Computed values

Ti2TaAlIr4Ru8 (Fmm2, No. 42); MACE-MPA-0 (machine-learned potential); atomic volume 14.6 Å3/atom
SnRhF6 (R-3, No. 148); SevenNet-l3i5 (machine-learned potential); atomic volume 14.1 Å3/atom
paraelectric BaAl2O4; HSE; atomic volume 14.9 Å3/atom [experiment: volume = 14.82 Å³/atom (diffraction)]
Ti2Si2MoC5 (P3m1, No. 156); PET-OMat-S (machine-learned potential); atomic volume 12.1 Å3/atom
TiPtSi (P6_3mc, No. 186); GGA-PBEsol; atomic volume 15.0 Å3/atom
SrNiPdSi (P-3m1, No. 164); WC; atomic volume 19.3 Å3/atom
MgAl2O4 spinel (Fd-3m); r²SCAN; atomic volume 9.4 Å3/atom [experiment: volume = 9.42 Å³/atom (diffraction)]
ordered Sr0.5Ca0.5NiAl3 (Amm2, No. 38); GGA-PBEsol; atomic volume 18.7 Å3/atom
ZnAl2GeO6 (P-3m1, No. 164); r2SCAN+D3(BJ); atomic volume 10.5 Å3/atom
LiLuO2 (I41/amd); r²SCAN; atomic volume 11.9 Å3/atom
Sb3Te4 (R-3m, No. 166), P = 3 GPa; rev-vdW-DF2; atomic volume 30.4 Å3/atom
Ca2Al3Ga5 (Pm); r2SCAN+SOC; atomic volume 20.0 Å3/atom
MgSO (Imm2, No. 44); r²SCAN; atomic volume 14.6 Å3/atom
thoreaulite (Ta2SnO6), [010] axis strained uniaxially by -1%; r2SCAN+D3(BJ)-ATM; atomic volume 12.8 Å3/atom [experiment: unstrained Ta2SnO6 (Cc): volume = 12.85 Å³/atom (diffraction)]
LiTiRhSn (F-43m, No. 216); GGA-PBEsol; atomic volume 15.1 Å3/atom
HfZrVS6 (Cm, No. 8), ferromagnetic order; r2SCAN+D3(BJ); atomic volume 21.1 Å3/atom
rock-salt HgSe (Fm-3m, No. 225); GGA-PBEsol; atomic volume 22.8 Å3/atom [experiment: HgSe (F-43m): volume = 27.98 Å³/atom (diffraction)]
1:2 ordered perovskite Ba3MgTa2O9, P = 3 GPa; PET-OMAD-S (machine-learned potential); atomic volume 13.3 Å3/atom [experiment: Ba3MgTa2O9 (P-3m1) at ambient pressure: volume = 13.65 Å³/atom (diffraction)]
RePd5 (Cmmm, No. 65), -2.4% biaxial strain parallel to (001); r2SCAN+SOC; atomic volume 14.5 Å3/atom
C2H8IN (C2/m, No. 12); r2SCAN+D3(BJ); atomic volume 11.2 Å3/atom
Pt3Ni4Cu (I4/mmm, No. 139), P = 10 GPa; PET-OMat-S (machine-learned potential); atomic volume 12.3 Å3/atom
VNb2WSe8 (Pmm2, No. 25); r2SCAN+rVV10; atomic volume 21.6 Å3/atom
MoP2 (Cmc2_1, No. 36), P = 3 GPa; HSE; atomic volume 14.2 Å3/atom
C10H8Br2F2Sb2Pt (P-1); rVV10; atomic volume 13.6 Å3/atom
MgCuInTe3 (Cm); N12; atomic volume 31.0 Å3/atom
MoO2 (Pbcn, No. 60); GGA-PBEsol; atomic volume 10.7 Å3/atom [experiment: MoO2 (P21/c): volume = 10.96 Å³/atom (diffraction)]
Ba2LuRuO6 (Fm-3m), started as P-1; r²SCAN (remark: not the ground state); atomic volume 14.3 Å3/atom [experiment: volume = 14.15 Å³/atom (diffraction)]
CaZn (Pm-3m, No. 221); GGA-PBEsol; atomic volume 23.6 Å3/atom
LaNi4Sb2 (R-3m, No. 166); MACE-MPA-0 (machine-learned potential); atomic volume 17.8 Å3/atom
D0a NbNi3; GGA-PBEsol; atomic volume 11.9 Å3/atom [experiment: volume = 12.32 Å³/atom (diffraction)]
Ag4In3 (I4/mmm, No. 139), P = 10 GPa; GGA-PBEsol; atomic volume 17.6 Å3/atom
ZnWO4 (P2/c, No. 13), -2% biaxial strain parallel to (010); r²SCAN; atomic volume 10.8 Å3/atom [experiment: unstrained ZnWO4 (P2/c): volume = 11.03 Å³/atom (diffraction)]